Compound; Space group; System; measured; Theory; Remark; Result
Zn2AgGaSe4; Amm2; -; -; MACE-MPA-0 (machine-learned potential); -; formation energy from the elements -0.52 eV per atom
hexagonal Ga1 In1 S3; P61; pressure: 4.5 GPa; Ga1 In1 S3 (P61) at ambient pressure: band gap 2.73 eV (imaging spectroscopic ellipsometry); DFT (PBEsol); -; computed band gap 2.15 eV
W2MnTe4Se2; P3m1; -; -; HSE06 hybrid DFT; not the ground state; "density of electronic states g(E) within roughly 0.2 eV on either side of the Fermi level 0.089 states/eV per atom; spin polarisation of the electronic states near the Fermi level 92.94 %; maximum local spin moment 3.984 μB"
orthorhombic Al3 As3 Ga4 P4; Imm2; -; -; optB88-vdW; doubtful: it includes the strain energy of another functional's geometry; formation energy from the elements -0.51 eV per atom